Ca(SCN)2·2H2O (Pnma): calculated and measured properties

Volume
- calculated, r²SCAN+rVV10: 13.56 Å³/atom
- experiment: 14.14 Å³/atom (diffraction)